Calculated properties

hybrid DFT (HSE06) predicts that a 2D sheet of NiTa<sub>2</sub>F<sub>12</sub> (P-1, #2) (2 ML) has a maximum local spin moment of 1.811 μ_B.
WC predicts that ε-Ag<sub>3</sub>Sn has a mean density of states in a window of roughly ±0.2 eV centred on E<sub>F</sub> of 0.267 states/eV per atom.
Measurements on OsP4 (h, triclinic, P-1) find a band gap of 0.6 eV (powder, 450 to 500 K, thermal gap, twice the resistivity activation energy, resistivity vs temperature). hybrid DFT (HSE06) predicts that alpha-OsP4 (P21/c) has a calculated minimum direct energy gap of 1.789 eV.
As measured, MgSiP2 (I-42d) has a band gap of 2.34 eV (chalcopyrite, UV-vis-NIR transmittance). hybrid DFT (HSE06) predicts that chalcopyrite magnesium silicon phosphide (I-42d, #122) has a calculated largest energy gap near the Fermi level of 2.004 eV and a calculated HOMO-LUMO energy gap ΔE<sub>HL</sub> of 2.004 eV.
DFT-PBEsol gives InFeIr<sub>2</sub>O<sub>7</sub> (Imma, #74) (remark: not the ground state) an E<sub>f</sub> of -1.0 eV atom⁻¹.
DFT (r2SCAN) gives a Pb dopant on a Ge site (site 1 of 3) in Sn<sub>4</sub>Ge<sub>3</sub>Si<sub>3</sub> (Cm, #8) (1 of 9 replaced) a mean density of states in a window of roughly ±0.4 eV centred on E<sub>F</sub> of 0.121 states/eV per atom.
DFT (r2SCAN) predicts that TiCo<sub>5</sub>Al<sub>4</sub> (P4/mmm, #123) (remark: doubtful) has a bulk modulus of 177 GPa.
r2SCAN+rVV10 gives the (100) surface of Sr<sub>2</sub>MnO<sub>3</sub>F (P4/nmm, #129) (3.8 Å slab) (remark: not the ground state) a maximum local spin moment of 3.288 μ_B.
DFT (r2SCAN) predicts that Cu3Sn2Bi (P63/mmc) has an a of 4.230 Å, a unit-cell edge length c of 15.14 Å, a mass per unit volume of 9.017 g/cc, an avg. NN distance r<sub>NN</sub> of 2.605 Å and a minimum interatomic distance of 2.474 Å.
PET-OMat-S (machine-learned potential) predicts that a Nb dopant on an In site in roquesite (copper indium sulfide) (1 of 8 replaced) has a ΔE<sub>sub</sub> of 0.6 eV.
r2SCAN+rVV10 predicts that the (001) surface of ZnWO4 (P21/c) (7.7 Å film) has an electron affinity of 4.9 eV.
hybrid DFT (HSE06) gives the (001) surface of SrCuSn<sub>2</sub> (Cmcm, #63) (4.5 Å slab) (remark: doubtful: it includes the strain energy of another functional's geometry) a specific surface energy of 0.7 J m-2.
hybrid DFT (HSE06) predicts that an Ag dopant on a vanadium site in spinel Mg<sub>2</sub>VO<sub>4</sub> (1 of 4 replaced) (remark: doubtful) has a ΔE<sub>sub</sub> of 8.8 eV.
hybrid DFT (HSE06) predicts that the (100) surface of LaTiGe (P4/nmm, #129) (4.1 Å slab) (remark: doubtful: it includes the strain energy of another functional's geometry) has a specific surface energy of 1.2 J m-2.
hybrid DFT (HSE06) predicts that the (110) surface of Mo8Ru (I4/mmm) (19.8 Å film) (remark: doubtful: it includes the strain energy of another functional's geometry) has a specific surface energy of 3.3 J m-2.
DFT (r2SCAN) predicts that the (10-10) surface of Ti<sub>3</sub>Pd<sub>4</sub>In<sub>2</sub> (P-3m1, #164) (7.7 Å slab) has a mean density of states in a window of roughly ±0.2 eV centred on E<sub>F</sub> of 0.782 states/eV per atom, a spin polarisation of the electronic states near the Fermi level of 2.01 % and a maximum local spin moment of 0.909 μ_B.
DFT (LDA) predicts that a Se dopant on a P site (5-fold site) in Ca<sub>2</sub>Ni<sub>4</sub>ZnP<sub>3</sub> (C222, #21) (1 of 9 replaced) has a mean density of states in a window of roughly ±0.4 eV centred on E<sub>F</sub> of 0.518 states/eV per atom.
r2SCAN+D3(BJ)-ATM predicts that Li2AgTlCl6 (R3) has a calculated largest energy gap near the Fermi level of 3.122 eV and a calculated HOMO-LUMO energy gap ΔE<sub>HL</sub> of 1.384 eV.
DFT (r2SCAN) predicts that Hf6TiC5N2 (Cm) has an a of 5.605 Å, a lattice parameter b of 3.236 Å and a unit-cell edge length c of 18.55 Å.
DFT-PBEsol predicts that the (010) surface of Co<sub>5</sub>Pt<sub>6</sub>Cu (Cmmm, #65) (5.7 Å slab) has a net spin moment of 1.0 Bohr magnetons per atom.
r2SCAN+rVV10 gives a neutral vacancy on the Ga sublattice (site 3 of 5) in Sc<sub>3</sub>ZrGa<sub>12</sub> (P4/mmm, #123) (32 atoms/cell) a mean density of states in a window of roughly ±0.4 eV centred on E<sub>F</sub> of 0.334 states/eV per atom.
hybrid DFT (HSE06) gives the (110) surface of MnCo3Ga4 (P4/mmm) (5.9 Å film) (remark: doubtful) a work function Φ of 4.2 eV.
rMS-RPBEl gives MgCd3HgTe5 (Cm) a harmonic average of the effective mass of holes over crystal directions of 0.187 m0.
DFT-PBEsol gives Co<sub>3</sub>PtCu<sub>8</sub>Al<sub>2</sub> (Pm, #6) a mean density of states in a window of roughly ±0.4 eV centred on E<sub>F</sub> of 0.602 states/eV per atom, a spin polarisation of the electronic states near the Fermi level of -40.02 %, a maximum local spin moment of 1.668 μ_B and a ΔH<sub>mix</sub> relative to Pt<sub>2</sub>Cu<sub>4</sub>Al (R3m) and Co<sub>2</sub>Cu<sub>4</sub>Al (R3m) of 7.331 meV/atom.